[WC] Ta2W3Mo2 (R-3m): near-Fermi-level density of states (DOS, window half-width ≈ 0.2 eV) = 0.422 states/eV per atom
[G0W0+BSE] Ca2HfTiO6 (P4/mbm): refractive index at λ = 589 nm from the Bethe–Salpeter equation = 2.184
[AM05] Mn6ZnSn (P-6m2) (remark: not the ground state): near-Fermi-level density of states (DOS, window half-width ≈ 0.2 eV) = 1.583 states/eV per atom, spin polarization around the Fermi energy = 52.80 %, largest single-site spin moment (m_max) = 1.288 μ_B
[PBEsol] Ca5Li2 (C2/c), on the lattice of Ca5Au2: near-Fermi-level density of states (DOS, window half-width ≈ 0.4 eV) = 1.088 states/eV per atom
[PBEsol] Sc3AlO (Pm-3m), +3% biaxial strain in the (111) plane: cell volume per atom = 17 Å3/atom
[HISS] ordered Ta0.5Nb0.5Pt2 (P-3m1): near-Fermi-level density of states (DOS, window half-width ≈ 0.4 eV) = 0.824 states/eV per atom
[MACE-MPA-0 (machine-learned potential)] L21 TiCu2Al, +2.4% biaxial strain in the (111) plane: cell volume per atom = 14 Å3/atom; vs experimental value: unstrained TiCu2Al (Fm-3m): volume = 13.66 Å³/atom (diffraction)
[HSE06] KAg3CdC6N6 (P312), +1.5% biaxial strain in the (0001) plane, other dimensions held: calculated band-gap energy = 3.6 eV
[vdW-DF3-opt1] Hf3Te4 (R-3m) (remark: doubtful: it includes the strain energy of another functional's geometry): formation energy from the elements = -0.5 eV atom⁻¹
[SevenNet-l3i5 (machine-learned potential)] MnFeCoPt (I-4m2) (remark: not the ground state; doubtful: it relaxed to a cell whose proportions differ from the given one's by over 8%; without LO-TO splitting): top zone-centre optical mode = 241 cm^-1
[HSE06] copper niobium sulfide (I-42m): cell volume per atom = 19 Å3/atom; vs experimental value: Cu3NbS4 (P-43m): volume = 20.80 Å³/atom (294 K, diffraction)
[TPSS] Sn4PbHgSe6 (C2/m): cell volume per atom = 27 Å3/atom
[HSEsol] ordered Rb0.5K2.5P (P3m1): calculated band-gap energy = 0.8 eV
[GAM] In2AlN2P (P3m1): near-Fermi-level density of states (DOS, window half-width ≈ 0.4 eV) = 0.045 states/eV per atom
[WC] ScZrN2 (P4/mmm): calculated band-gap energy = 0.0 eV
[MGGAC] xenon (Im-3m), +3.6% shear strain between [001] and [110]: electron effective mass = 0.48 mₑ
[r2SCAN] In2AsP (P4/mmm), +1.5% shear strain between [001] and [110]: mean nearest-neighbor separation = 2.792 angstrom, shortest P–neighbor distance in the first coordination shell = 2.792 angstrom, maximum first-shell bond length around phosphorus = 2.811 angstrom
[HSEsol] Pb6CdSnS8 (P2/m): calculated band-gap energy = 0.4 eV
[LC-ωPBE] C6H12N2O4 (P-1), at 1 GPa: calculated band-gap energy = 10.4 eV
[r2SCAN] MoReS4, sheet, +3% biaxial strain in its plane: work function Φ = 4.5 eV
[PET-OMat-S (machine-learned potential)] Hf4MnPd3 (P4/mmm): bulk modulus B = 146 GPa
[r2SCAN] In7Te10 (R32), at 6 GPa: electron effective mass = 0.35 mₑ
[r2SCAN] In3Al2Sb4As (Imm2): crystal density = 5.087 g/cm3, mean nearest-neighbor separation = 2.695 angstrom, a = 4.452 angstrom, lattice parameter b = 4.471 angstrom, lattice parameter c = 31.50 angstrom, mean distance d_avg of the 4 nearest atoms from the Sb site = 2.761 angstrom
[WC] BaCrS2 (P4/nmm): net spin moment = 1.0 Bohr magnetons per atom
[HISS+SOC] LiLu2NbO6 (P21/c), -1.6% biaxial strain in the (010) plane (remark: doubtful): orientationally averaged effective hole mass (harmonic average) = 2.734 mₑ
[LDA] CoAg (R-3m): orbital moment m_orb of the most strongly magnetic element = 0.094 μ_B
[PBEsol] Ba2AgSbO6 (I4/m): bulk modulus B = 111 GPa
[HSE06+D3] carbon dioxide (P42/mnm) (remark: doubtful): orientationally averaged effective hole mass (harmonic average) = 3.482 mₑ
[HSE06] silver antimony sulfide (Pnma): calculated band-gap energy = 2.0 eV; vs experimental value: AgSbS2 (miargyrite, monoclinic, Cc): band gap = 1.72 eV (powder, diffuse reflectance spectroscopy)
[PBEsol] Co6PtNi (C2/m): cell volume per atom = 11 Å3/atom
[HSE06] In5P2As2Sb (C2): calculated band-gap energy = 0.7 eV
[MACE-MPA-0 (machine-learned potential)] HfZr2CrC4 (C2/m) (remark: without LO-TO splitting): top zone-centre optical mode = 678 cm^-1